Computed values

orthorhombic PtSi (Pnma) | r²SCAN | volume 15 Å³ per atom [measured: volume = 14.95 Å³/atom (diffraction)]
Pd2B (Pnnm, No. 58) | PBEsol | formation energy -0.3 eV per atom
TaWRh4Ni2 (Amm2, No. 38), periodic 1/1 multilayer | r²SCAN | density 13.74 g/cm³ | mean distance to the nearest neighbour 2.631 Å | lattice constant a 4.291 Å | lattice constant b 5.410 Å | lattice constant c 9.305 Å | mean distance from Ta to its 12 nearest neighbours 2.679 Å
MnFeCo6Ga4 (Cmmm), 2 + 2 superlattice | PBEsol | net magnetic moment 0.8 μB per atom
AlB2-type ZrB2 (P6/mmm) | r²SCAN | elastic constant C33 440.9 GPa | elastic constant C44 256.8 GPa | Poisson's ratio (Hill average) 0.131 | longitudinal speed of sound in a polycrystal 9.607 km/s | transverse speed of sound in a polycrystal 6.263 km/s | elastic Debye temperature 939.9 K [measured: C33 = 436 GPa (hexagonal), C44 = 247.5 GPa (single crystal, 300 K), Poisson's ratio = 0.11 (polycrystal), Debye temperature = 585 K (calorimetric, low temperature, acoustic modes only convention, low-temperature heat capacity)]
Tl2K2SeS (P21/c), 2 + 2 superlattice | r²SCAN | mean distance from S to its 7 nearest neighbours 3.123 Å | mean distance from Se to its 7 nearest neighbours 3.199 Å
Ru3AsP (P3m1, No. 156), periodic 1/1 multilayer | rev-vdW-DF2 | density of states within about 0.4 eV of the Fermi level 0.653 states/eV per atom
HgCdSTe (R3m, No. 160) | mBEEF | volume 31 Å³ per atom
HfZrAl3 (Cc), 2 + 2 superlattice | vdW-DF3-opt1 (remark: doubtful: it includes the strain energy of another functional's geometry) | formation energy -0.5 eV per atom
BaSrCd2Bi2H2 (P4mm), 1 + 1 superlattice | rev-vdW-DF2 | onset of strong absorption (10 per μm) 1.458 eV | reflectance at 589 nm 50.47 % | refractive index at 589 nm 4.882 | refractive index at 193 nm 0.795 | extinction coefficient at 193 nm 1.667
Cu3Ni3Sn2 (P-3m1, No. 164), periodic 2/2 multilayer | PET-OMat-S (machine-learned potential) | formation energy -0.1 eV per atom
YNiPtB2C (Cmmm, No. 65), periodic 2/2 multilayer | HSE06 | volume 12 Å³ per atom
Cr2TiTe2Se2 (P21/m), 2 + 2 superlattice | vdW-DF2 | density of states within about 0.4 eV of the Fermi level 0.550 states/eV per atom | spin polarisation near the Fermi level 40.32 % | largest spin moment on one atom 3.267 μB
Mo2IrCo (P4/mmm, No. 123) | PET-OMat-S (machine-learned potential) | formation energy -0.1 eV per atom
TaWAs2 (Pmc2_1, No. 26), periodic 1/1 multilayer | r²SCAN | volume 17 Å³ per atom
USbAsO6 (C2/m), 2 + 2 superlattice | HSE06+D3(BJ) | volume 14 Å³ per atom
Cu3Ag3In2 (R-3m, No. 166), periodic 1/1 multilayer | PBEsol | formation energy 0.0 eV per atom
CaLaTeSe (P4/mmm, No. 123), periodic 1/1 multilayer | vdW-DF-cx (remark: doubtful: it includes the strain energy of another functional's geometry) | formation energy -1.8 eV per atom
Ba4CuAuAs2 (P4/nmm, No. 129), periodic 2/2 multilayer | PBEsol (remark: doubtful) | mean electron effective mass 0.12 electron masses
HfZrSn2S8 (P2/m, No. 10), periodic 1/1 multilayer | r2SCAN+rVV10 (remark: doubtful: it includes the strain energy of another functional's geometry) | formation energy -1.2 eV per atom
Ti4MoCo3 (P4/mmm, No. 123) | PET-OMat-S (machine-learned potential) | volume 14 Å³ per atom
SrCu2O2 (I4_1/amd, No. 141) | rSCAN (remark: doubtful: it includes the strain energy of another functional's geometry) | formation energy -1.5 eV per atom
TaMoVCrC2 (Pm, No. 6), periodic 1/1 multilayer | PET-OMat-S (machine-learned potential) | formation energy -0.3 eV per atom
Li2MnCl4 (Cmmm, No. 65) | PBEsol | orbital moment of the most magnetic element 0.003 μB | Poisson's ratio (Hill average) 0.248 | longitudinal speed of sound in a polycrystal 4.232 km/s | transverse speed of sound in a polycrystal 2.449 km/s | elastic Debye temperature 302.9 K